Calculated properties

* AlVAs2I2 in Cm, -4.5% axial strain in the [010] direction: PBE+D3(BJ) magnetization M 0.14 μ_B/atom
* Fe3Co3Mg2C2 in P4mm, -0.5% axial strain in the [110] direction: LDA magnetization M 0.49 μ_B/atom
* TiYAl2O6 in R32: PBEsol magnetization M 0.10 μ_B/atom
* Ba2ZrFeO6 in Fm-3m, at 12 gigapascals: PBE (remark: doubtful) magnetization M 0.20 μ_B/atom
* Eu3Pd3Bi4 in I-43d: PBE+U magnetization M 0.00 μ_B/atom
* CoGa3O6 in R3: r2SCAN magnetization M 0.00 μ_B/atom
* MnN (manganese mononitride) in P63mc, +1% biaxial strain parallel to (0001): PBEsol magnetization M 0.61 μ_B/atom
* Ba4Zr3VO12 in P4/mmm: PBE+U magnetization M 0.05 μ_B/atom
* Gd5In2Bi6 in P2/m: PBE+U magnetization M 2.25 μ_B/atom
* Ir2CoAl3 in C2/m, uniaxial [010] strain of +2.4%, laterally clamped: r2SCAN magnetization M 0.11 μ_B/atom
* Mg6MnCoO8 in P4/mmm: r2SCAN magnetization M 0.12 μ_B/atom
* fcc nickel, -0.75% biaxial strain parallel to (001): PBE magnetization M 0.65 μ_B/atom [measured: unstrained Ni (Fm-3m): saturation moment per atom = 0.606 μB (extrapolated to 0 K)]
* MgNiS2 in Fd-3m: rVV10 magnetization M 0.41 μ_B/atom
* ScNi2Cu4 in Pnma: PBE magnetization M 0.00 μ_B/atom
* ordered MnS0.5Se0.5 in P3m1: PBEsol (remark: not the ground state) magnetization M 2.45 μ_B/atom
* monoclinic lanthanum cobalt manganite: PBE+U magnetization M 0.60 μ_B/atom [measured: saturation moment per atom = 0.568 μB (powder, 5 K, vibrating-sample magnetometry at 5 T)]